Computed values

At the evGW@r²SCAN level, VKBr6 [No. 216] shows a theoretical smallest direct gap of 3.111 eV and a median energy of the optical transitions of 5.775 eV.
According to r²SCAN+SOC, SnCdPb2Te4 [No. 166] (remark: doubtful: the gap is so narrow that the bands may be crossed or inverted) has a theoretical smallest direct gap of 0.354 eV.
According to r2SCAN, HfY2O5 [No. 63] (-1.2% (001) biaxial strain) has a theoretical smallest direct gap of 4.952 eV.
According to HSE06+D3, Ga7AlTe2Se6 [P3m1] has a theoretical smallest direct gap of 1.687 eV.
According to HISS, a 2D slab of Mo2WS6 (+1.5% in-plane biaxial strain) has a theoretical smallest direct gap of 1.857 eV.
According to r²SCAN0, LaTaN2O [P21/c] has a theoretical smallest direct gap of 3.399 eV. In experiments on LaTaN2O (alloy, Imma), the band gap is 2.0 eV (optical measurement).
At the LDA level, C8H8I4 [No. 14] (+3% uniaxial strain parallel to [010]) shows a theoretical smallest direct gap of 2.480 eV.
At the r²SCAN0 level, C7H4BrNO [No. 4] (under an applied pressure of 1 GPa) shows a theoretical smallest direct gap of 4.410 eV.
At the r2SCAN level, VFe2Al [Fm-3m] (-1% biaxial strain in the (001) plane) shows a theoretical smallest direct gap of 0.408 eV.
At the HISS level, Kr [No. 229] (under an applied pressure of 1 GPa) shows a theoretical smallest direct gap of 9.387 eV. As measured, Kr (solid, Fm-3m) at ambient pressure has a band gap of 11.7 eV (20 K, optical absorption).
At the r²SCAN+rVV10 level, hexagonal Ge2Bi2Te5 [No. 164] (-2.4% (0001) biaxial strain) shows a theoretical smallest direct gap of 0.759 eV.
According to r2SCAN, ScZrTaO6 [P42nm] (+1.5% shear strain between [001] and [110]) has a theoretical smallest direct gap of 3.888 eV.
According to HSE06, PtF4 [I41md] (-0.75% uniaxial strain along [110]) has a theoretical smallest direct gap of 3.397 eV.
At the HSE06 level, Ba2SeH2 [No. 139] (+0.8% uniaxial strain parallel to [100]) shows a theoretical smallest direct gap of 2.980 eV, an energy relative to the unstrained cell of 0.305 meV/atom and a uniaxial stress, positive in tension of 0.588 GPa.
At the B1WC level, Ga2In2S5Se [No. 5] shows a theoretical smallest direct gap of 0.944 eV.
According to r2SCAN, C6H4BBrO2 [No. 15] (-1.5% (001) biaxial strain) has a theoretical smallest direct gap of 4.083 eV.